Computed values

Compound  Space group  System  lab value  Theory  Volume [Å³ per atom]
CoRuSb2  P2_1/m, monoclinic  -  -  PBEsol  17.2
GaO3Sc  R-3, rhombohedral  -  -  MACE-MPA-0 (machine-learned potential)  11.1
CaSb4  P2_1/c, monoclinic  -  -  r2SCAN  36.6
Mn3Zr5  P4/mmm, tetragonal  -  -  PET-OMat-S (machine-learned potential)  17.9
Al8Pd  I4/mmm, tetragonal  -  -  PBEsol  15.7
RbAuSe  Cmcm  -2% biaxial strain in the (001) plane  unstrained RbAuSe (Cmcm): volume = 31.76 Å³/atom (diffraction)  PET-OMAD-S+D3(BJ) (machine-learned potential)  27.9
L12 PdCu3  Pm-3m  -3% uniaxial strain along [111]  unstrained PdCu3 (Pm-3m): volume = 12.56 Å³/atom (diffraction)  r2SCAN  12.3
SZn  P6_3mc, hexagonal  uniaxial strain ∥ [1-100]: +0.75%  unstrained SZn (16-layer polytype, P63mc): volume = 19.78 Å³/atom (diffraction)  Stillinger-Weber (force field)  19.8